Computed values

mBJ predicts that Cd5SSe4 (R3m) has a directional harmonic mean hole mass ⟨1/mh*⟩⁻¹ of 0.456 m_e.
HSE predicts that K4Na2PSb (#187) has a volume per atom of 34.2 Å^3/atom.
GGA-PBEsol gives BaPd2Sn2 (C2/m) a calculated electronic band gap of 0.00 eV.
r²SCAN predicts that BaPdAlSi2 (#119) has a mass per unit volume of 5.388 g/cm3, an average nearest-neighbour interatomic distance of 2.720 Å, a lattice constant a of 4.336 Å, a c-axis length of 10.72 Å and a mean bond length between the Ba site and its 16 nearest neighbours of 3.389 Å.
DFT-LDA predicts that Sc4PSe3 (#221) (-1% (111) biaxial strain) has a strain energy of 1.793 meV atom⁻¹ and a mean in-plane stress (negative in compression) of -1.546 GPa.
SevenNet-l3i5 (machine-learned potential) gives LaZrCo2Si2 (#164) (-2% (0001) biaxial strain) a strain energy of 10.67 meV atom⁻¹ and a mean in-plane stress (negative in compression) of -4.900 GPa.
r²SCAN predicts that MoHgInF6 (#149) (remark: doubtful) has an electron effective mass m* of 6.78 m_e.
As measured, SiO2 (P42/mnm) has an optical gap of 8.75 eV (single crystal, 290 K, optical absorption threshold). r²SCAN predicts that orthorhombic tridymite (SiO2) (C2221) has a calculated direct band gap of 6.332 eV.
PET-OMAD-S (machine-learned potential) predicts that LuZr3N4 (#221) (remark: without LO-TO splitting) has a highest phonon wavenumber at q = 0 (without LO–TO splitting) of 494 cm^-1.
As measured, CuSeO3 (Pnma) at ambient pressure has a saturation moment per atom of 0.16 μB (powder, SQUID magnetometry in 1 T). HSE06+D3(BJ) predicts that copper selenite (#2) (under an applied pressure of 8 GPa) (remark: not the ground state) has a net magnetization of 0.20 μ_B/atom.
WC predicts that NbWHfC3 (#156) (remark: doubtful: it includes the strain energy of another functional's geometry) has an E_form of 0.05 eV/atom.
r2SCAN+rVV10 gives Ni4CdSb (#12) a volume per atom of 13.2 Å^3/atom.
r2SCAN+rVV10 predicts that TlCdFCl2 (P21/m) has a volume per atom of 24.2 Å^3/atom.
BEEF-vdW predicts that LuCuGe (P63/mmc) (on the lattice of LuCuSi) has a calculated electronic band gap of 0.00 eV.
rSCAN predicts that Sr2Ca (#139) has an average band velocity magnitude at EF of 3.218 10⁵ m/s.
HSE predicts that Nb3CrC4 (#221) (-1% (001) biaxial strain) (remark: without LO-TO splitting) has a highest phonon wavenumber at q = 0 (without LO–TO splitting) of 657 cm^-1.